Calculated properties

Within PBE, Cu2TlTe2(100) surface [I4/mmm] (film thickness 5.9 Å) is found to have a DOS within ~0.2 eV of E_F of 0.424 states/eV per atom. Within PBEsol, GaAlNAs [P3m1] is found to have a lattice parameter along the a axis of 3.566 Å, a lattice parameter c of 5.988 Å, a density of 4.674 g/cc, a mean nearest-neighbor separation of 2.060 Å and a separation of the closest pair of atoms of 1.881 Å. Within PBEsol, a neutral Y vacancy in YB4 [P4/mbm] (40-atom cell) is found to have a DOS within ~0.4 eV of E_F of 0.143 states/eV per atom. A Mg dopant on an Al site (Mg_Al) (site 3 of 3) in GaAlAs2 [P3m1] (1 in every 9 substituted) was studied in PBEsol, where its theoretical largest E_g near the Fermi energy equals 0.715 eV and its theoretical HOMO-LUMO energy gap ΔE_HL equals 0.000 eV. Within PBE, AlBN2 [Cm] is found to have a lattice parameter along the a axis of 11.40 Å, a unit-cell edge length b of 2.676 Å, a lattice parameter c of 4.903 Å, a density of 3.090 g/cc, a mean nearest-neighbor separation of 1.592 Å and an angle β between the conventional lattice vectors a and c of 108.9 deg. The (11-20) surface of TiNbN2 [P-6m2] (5.9 Å film) was studied in MACE-MPA-0 (machine-learned potential), where its surface formation energy equals 2.39 J/m^2. CsCNS [Pnma] was studied in PET-OMAD-S (machine-learned potential), where its average volume per atom equals 25.7 Å³/atom. As measured, it has a volume of 26.31 Å³/atom (diffraction). Within HSE06@PBE, the (010) surface of MgZn3O4 [Cm] (4.9 Å film) is found to have a theoretical VBM–CBM gap of 3.56 eV. Measurements on MgZn3O4 (alloy, P63mc) find a band gap of 3.83 eV (film, optical absorption). 4Ha-NbSe2 was studied in r²SCAN, where its DOS within ~0.4 eV of E_F equals 0.718 states/eV per atom. A Si dopant on a N site (Si_N) in In2AsN [P-4m2] (12.5% Si doping) was studied in PBE, where its DOS within ~0.4 eV of E_F equals 0.181 states/eV per atom. Within PET-OMAD-S (machine-learned potential), the (010) surface of TiTaSi2 [P-6m2] (5.8 Å film) is found to have a surface formation energy of 1.95 J/m^2. Within r²SCAN, Cs2SeBr6(111) surface [Fm-3m] (film thickness 6.2 Å) is found to have an ionization potential (IP) of 6.53 eV. The (100) surface of HfSiO4 [P-421m] (9.0 Å film) was studied in HSE06, where its theoretical direct gap E_g,dir equals 6.422 eV. The (100) surface of Al4BSb5 [Imm2] (4.2 Å film) was studied in PBEsol, where its mean nearest-neighbor separation equals 2.463 Å, its film thickness (nucleus to nucleus) equals 2.976 Å and its separation of the closest pair of atoms equals 2.197 Å. Within TPSS, HfAu2 [I4/mmm] is found to have a DOS within ~0.4 eV of E_F of 0.436 states/eV per atom. Sr2AuC(001) surface [Cmcm] (film thickness 12.5 Å) was studied in r²SCAN (remark: doubtful: it includes the strain energy of another functional's geometry), where its surface formation energy equals 0.54 J/m^2. A sheet of 3R-MoTe2 [R3m] (1 layer) was studied in rev-vdW-DF2, where its energy of cleavage equals 0.36 J/m^2. Within HSE06@PBE, a sheet of SnSeS [P1] (2 layers) (remark: doubtful) is found to have an electron affinity of 5.13 eV. Within r²SCAN, TiTa2W3(100) surface [P2/m] (film thickness 11.2 Å) is found to have a work function of 3.79 eV. An O dopant on a N site (O_N) in Ta2NbN3 [P-6] (1 in every 18 substituted) was studied in r²SCAN (remark: doubtful: it includes the strain energy of another functional's geometry), where its substitution energy equals -0.82 eV. Within LDA, the neutral Zr vacancy (V_Zr) in rock-salt ZrC (32-atom host supercell) is found to have a DOS within ~0.4 eV of E_F of 0.267 states/eV per atom. Within r²SCAN, Pb2MoO5 [C2/m] is found to have a heat of formation of -1.87 eV atom⁻¹. Measurements on it find a formation enthalpy of -1274 kJ/mol (298.15 K, solution calorimetry). Within PBEsol, GaAlN2(11-20) surface [R3m] (film thickness 7.8 Å) is found to have a surface formation energy of 2.19 J/m^2. Within PET-OMat-S (machine-learned potential), Sn3Ge3Si2 [Fmm2] is found to have an average volume per atom of 27.4 Å³/atom. Within PBE, neutral antisite Te on the Se sublattice (Te_Se) (3-fold site) in a sheet of Bi4Te3Se3 (20-atom host supercell) (remark: doubtful) is found to have an ionization potential (IP) of 5.61 eV. Within r²SCAN, a Sb dopant on a Ti site (Sb_Ti) in Pb3ZrTi2O9 [Cmm2] (1 in every 4 substituted) is found to have a net spin magnetisation per cell of 1 Bohr magnetons and a maximum atom-resolved spin moment of 0.110 Bohr magnetons. Within PBEsol, CoCuAl2 [P4/mmm] is found to have a magnetic moment of 0.08 Bohr magnetons per atom. Within PBE, SrMgF4(010) surface [Cmc21] (film thickness 22.1 Å) is found to have a theoretical direct gap E_g,dir of 6.335 eV. Ta3MoS8 [Cm] was studied in PBE+D3(BJ), where its average volume per atom equals 18.3 Å³/atom. rutile-type SiO2(101) surface (film thickness 6.8 Å) was studied in PBE+D4, where its theoretical VBM–CBM gap equals 4.60 eV. Experiment gives bulk SiO2 (P42/mnm) an optical gap of 8.75 eV (single crystal, 290 K, optical absorption threshold). chalcopyrite ZnSnP2(110) surface (film thickness 6.0 Å) was studied in rev-vdW-DF2 (remark: doubtful: the gap is so narrow that the bands may be crossed or inverted), where its theoretical VBM–CBM gap equals 0.11 eV. Experiment gives bulk ZnSnP2 (chalcopyrite, I-42d) a band gap of 1.45 eV. SiGe(0001) surface [P63/mmc] (d_slab = 19.3 Å, hydrogen termination) was studied in PBEsol, where its slab thickness between the outermost non-H nuclei equals 16.72 Å and its minimum interatomic distance excluding H atoms equals 2.342 Å.